DFT results

[GGA-PBEsol] rhombohedral ZrMnO3 (space group R-3, rhombohedral): V/N = 12.0 Å3/atom
[GGA-PBE] cubic AlTi3N (space group Pm-3m, cubic), under uniaxial strain of +1.5% in the [110] direction: V/N = 14.1 Å3/atom
[GGA-PBE] HfSnO4 (space group Cmmm), at 2.5 GPa: V/N = 12.5 Å3/atom
[PET-MAD-S 1.6 (machine-learned potential)] Tl2SnCl6 (space group Fm-3m), -0.8% biaxial strain in the (110) plane: V/N = 27.7 Å3/atom; vs expt.: unstrained Tl2SnCl6 (Fm-3m): volume 27.53 Å³/atom (diffraction)
[GGA-PBEsol] Na2ZnBr4 (space group Pnma), +1.6% biaxial strain in the (001) plane: V/N = 30.0 Å3/atom; vs expt.: unstrained Na2ZnBr4 (Pnma): volume 29.81 Å³/atom (diffraction)
[GGA-PBEsol] cubic Co2Ta (space group Fd-3m, cubic): V/N = 12.2 Å3/atom; vs expt.: volume 12.59 Å³/atom (diffraction)
[r²SCAN] GaSc2Al3N6 (space group Amm2): V/N = 9.6 Å3/atom
[PET-OMat-S (machine-learned potential)] BaO2 (space group Cmcm) (remark: doubtful: it relaxed to a cell whose proportions differ from the given one's by over 8%): V/N = 21.8 Å3/atom; vs expt.: BaO2 (I4/mmm): volume 16.33 Å³/atom (diffraction)
[GFN1-xTB (tight binding)] orthorhombic ordered AlP0.875As0.125 (space group Pmm2, orthorhombic), under uniaxial strain of -1% in the [010] direction: V/N = 21.3 Å3/atom
[SevenNet-l3i5 (machine-learned potential)] tetragonal divanadium nitride (space group I41/amd, tetragonal): V/N = 10.5 Å3/atom
[r2SCAN+D3(BJ)-ATM] trigonal Al3P2As (space group P3m1, trigonal), under uniaxial strain of -3.6% in the [0001] direction: V/N = 20.6 Å3/atom
[GGA-PBE] LiNiVO4 (space group Cmcm): V/N = 10.7 Å3/atom